With PBEsol, we obtain for BaY2O2 in I4/mmm, #139 a density of states within about 0.2 eV of the Fermi energy of 0.659 states/eV per atom.
With r2SCAN, we obtain for bcc Fe in Im-3m (spins parallel) a total magnetic moment per atom of 2.64 μ_B/atom. Measurements on Fe (bcc, Im-3m) find a saturation moment per atom of 2.2 μB.
With PBEsol, we obtain for Ba2TaO4 in I4/mmm, #139 (-1.6% [001] uniaxial strain) a cell volume per atom of 15.6 Å^3/atom.
With r2SCAN, we obtain for Ba2BiTaO6 in R-3 a cell volume per atom of 15.8 Å^3/atom.
With HSE12s, we obtain for ZrPt5Co2 in I4/mmm, #139 (NSP calculation) a density of states within about 0.4 eV of the Fermi energy of 0.372 states/eV per atom.
Calculations on Y2ScFe9 in R-3m, #166 with SevenNet-0 (machine-learned potential) yield a C44 of 37.92 GPa, a VRH Poisson's ratio of 0.307, a longitudinal wave velocity of the polycrystalline aggregate of 4.728 km s⁻¹, an aggregate shear-wave velocity VS of 2.497 km s⁻¹ and a Debye temperature from elastic constants of 338.7 K.
With RPA@r²SCAN, we obtain for GaB2N2As in Fmm2 an E_f of -0.30 eV atom⁻¹.
Calculations on Sn2Sb2Te3S2 in Cm, #8 (ε_biax = -4.5% in the (100) plane, all other strains zero) with r2SCAN yield an average distance from each atom to its closest neighbor of 2.761 angstrom, a minimum distance from Sn to its nearest neighbors of 2.605 angstrom and a longest Sn–neighbour distance in the first coordination sphere of 3.402 angstrom.
Calculations on Ti2Ni2Zn3 in C2/m, #12 with MACE-MPA-0 (machine-learned potential) yield a lowest q = 0 optical phonon frequency ν_opt (minus sign if imaginary) of 95.00 cm⁻¹.
With HSE06+D3, we obtain for CS2 in P42/mnm a theoretical VBM–CBM gap of 4.06 eV.
Calculations on Co2Pd2GeSi in P4mm, #99 with TM yield a theoretical VBM–CBM gap of 0.00 eV.
With revM06, we obtain for half-Heusler ThRhSb a theoretical Eg (direct) of 2.917 eV.
Calculations on Ca3SiO5 in I4/mcm, #140 with SevenNet-0 (machine-learned potential) yield a cell volume per atom of 12.6 Å^3/atom. In the lab, Ca3SiO5 (Cm) shows a volume of 13.36 Å³/atom (diffraction).
With LDA, we obtain for ZnHg2SSe2 in P3m1, #156 a cell volume per atom of 19.8 Å^3/atom.
Calculations on Sn3P4 in P-43m with LDA yield a hole effective mass mh* harmonically averaged over directions of 0.361 m_e and a median photon energy of the optical transitions of 2.955 eV.
Calculations on NiTa2Se6 in C2/m, #12 with r²SCAN+rVV10 yield a cell volume per atom of 21.8 Å^3/atom.
With G0W0+BSE, we obtain for Xe in Im-3m, #229 (pressure: 1 GPa) a median photon energy of the optical transitions of 10.86 eV.
With PBEsol, we obtain for Ag9Zn in P4/m, #83 a density of states within about 0.2 eV of the Fermi energy of 0.270 states/eV per atom.
Calculations on YNi3Si2 in P6/mmm, #191 with AM05 yield a density of states within about 0.2 eV of the Fermi energy of 0.737 states/eV per atom.
Calculations on ScSiSe3 in R-3 (+3% biaxial strain in the (0001) plane) with rev-vdW-DF2 yield a cell volume per atom of 25.3 Å^3/atom.
Calculations on LaMnCuP2 in F222, #22 with MACE-MPA-0 (machine-learned potential) yield a lowest q = 0 optical phonon frequency ν_opt (minus sign if imaginary) of 54.32 cm⁻¹.
With HSE06, we obtain for MnSnSe4 in P2/m, #10 (parallel spin configuration) a total magnetic moment per atom of 0.49 μ_B/atom.
With HISS+SOC, we obtain for Rh3IrAl4 in P4/mmm a theoretical VBM–CBM gap of 0.00 eV.
Calculations on IrPd2NiSi4 in Pm, #6 with AM05 yield a density of states within about 0.2 eV of the Fermi energy of 0.245 states/eV per atom.